Simulation summary

epsilon-iron monosilicide [P2₁3]
functional: DFT-PBE
P-wave velocity: 8.02 km s⁻¹
shear-wave speed: 4.73 km s⁻¹
θD: 702 K
measured: Debye temperature = 690 K (from elastic constants, ultrasonic elastic constants)